When B4As3Sb (space group Cm) is calculated with DFT-LDA, the computed smallest direct gap is 1.192 eV. We ran PBE0@PBE on Rb3Cl2Br (space group P-3m1) and found that its computed smallest direct gap is 6.542 eV. When corundum-type Ga2O3 is calculated with PBE0@PBE, the computed smallest direct gap is 4.885 eV. When it is measured, the smallest direct gap is 5.3 eV (α (corundum)). When InAlSb2 (space group R3m) (+2.25% shear strain between [1-100] and [0001]) is calculated with HSE06@PBE, the computed smallest direct gap is 0.747 eV. When lithium bismuth oxide (LiBiO2) (space group R-3m) is calculated with DFT-LDA, the computed smallest direct gap is 1.396 eV. When ferroelectric orthorhombic ZrO2 is calculated with r2SCANh, the computed smallest direct gap is 5.377 eV. Experiment gives ZrO2 (monoclinic, P21/c) a smallest direct gap of 5.3 eV (electron energy loss spectroscopy). We ran PBE0@PBE on cadmium mercury zinc sulfide (CdHgZnS3) (space group P3m1) (+2% (0001) biaxial strain, out-of-plane dimension fixed) and found that its computed smallest direct gap is 2.008 eV. We ran optB88-vdW on ordered HfS0.5Se1.5 (space group P3m1) ((0001) in-plane biaxial strain of -1%) and found that its computed smallest direct gap is 1.276 eV. Experimentally, unstrained HfS0.5Se1.5 (alloy, P-3m1) has a band gap of 1.35 eV (300 K, optical absorption edge).